Calculated properties

In13P11S3 [Cc, #9] was studied in r²SCAN+rVV10, where its bulk modulus equals 55 GPa.

Sr2N3H [I4_1md, #109] was studied in r2SCAN, where its bulk modulus equals 65 GPa.

Within r2SCAN, Y4MnFe3O12 [Pc, #7] is found to have a bulk modulus of 186 GPa.

Ca4MgPdSi2 [I4/mcm, #140] was studied in r2SCAN, where its bulk modulus equals 51 GPa.

Within r²SCAN+rVV10, Ba2Sr4PbSnO2 [Cmmm, #65] is found to have a bulk modulus of 46 GPa.

Within r2SCAN, LiBa2BrO6 [Fm-3m, #225] is found to have a bulk modulus of 91 GPa.

LiCa2CuSeS2 [R-3m, #166] was studied in r2SCAN, where its bulk modulus equals 60 GPa.

Ti3VMn2C [P4/mmm, #123] was studied in r2SCAN, where its bulk modulus equals 114 GPa.

BaNdAgTe3 [Cmcm, #63] was studied in r²SCAN+rVV10, where its bulk modulus equals 39 GPa.

Within r2SCAN, Mg4VO5 [I4/mmm, #139] is found to have a bulk modulus of 173 GPa.

Within r2SCAN, Pd9Pb [Cmmm, #65] is found to have a bulk modulus of 166 GPa.

Within r2SCAN, chromium ditelluride [Pa-3, #205] is found to have a bulk modulus of 47 GPa.

Within r2SCAN, ZrSn2O4 [I4/mmm, #139] is found to have a bulk modulus of 60 GPa.

Within r²SCAN+U, Mn6Fe2W3O18 [P1, #1] is found to have a bulk modulus of 138 GPa.

Hf2Ti2C3 [C2/m, #12] was studied in r2SCAN, where its bulk modulus equals 195 GPa.

Within r2SCAN, MnRu3 [P6_3/mmc, #194] is found to have a bulk modulus of 235 GPa.

Li4Ni3Pd3Nb2O16 [P1, #1] was studied in r²SCAN+U, where its bulk modulus equals 138 GPa.

Y3Cu5 [Cmcm, #63] was studied in r2SCAN, where its bulk modulus equals 77 GPa.

Within PBEsol, zirconia [Pca2_1, #29] is found to have a bulk modulus of 208 GPa. Experiment gives ZrO2 (P21/c) a bulk modulus of 187 GPa (single crystal, average of single-crystal elastic constants from Brillouin scattering).

Within r2SCAN, aluminum selenide [Cc, #9] is found to have a bulk modulus of 33 GPa.

Re2C [P63mc] was studied in r2SCAN, where its bulk modulus equals 420 GPa. In experiments on Re2C (P63/mmc), the bulk modulus is 375 GPa (single crystal, single-crystal XRD under compression).

Within r2SCAN, triphosphorus pentanitride [P2_1/c, #14] is found to have a bulk modulus of 128 GPa. Experimentally, P3N5 (Imm2) has a bulk modulus of 130.3 GPa (powder, high-pressure XRD).

CoCrF7 [C2/m, #12] was studied in r²SCAN+U+rVV10, where its bulk modulus equals 42 GPa.

Within r²SCAN+U, Ho2Cr2O7 [P1, #1] is found to have a bulk modulus of 174 GPa.

Within r2SCAN, BaGa2GeSiO8 [C2/c, #15] (no spin) is found to have a bulk modulus of 80 GPa.

Within r2SCAN, Co6Ir2B [P4_2/m, #84] is found to have a bulk modulus of 211 GPa.

KBa5Fe7O16 [I-4, #82] was studied in r²SCAN+U, where its bulk modulus equals 68 GPa.

Within r2SCAN, VAs2O4 [P4_2/mbc, #135] is found to have a bulk modulus of 71 GPa.

Within r2SCAN, Ag4TeO5 [C2/c] is found to have a bulk modulus of 66 GPa.

Within r2SCAN, TiCrIr2 [I4/mmm, #139] is found to have a bulk modulus of 242 GPa.

Be3B2C [Pnma, #62] was studied in r2SCAN, where its bulk modulus equals 207 GPa.

Ti7B10C2 [P-6m2, #187] was studied in r2SCAN, where its bulk modulus equals 258 GPa.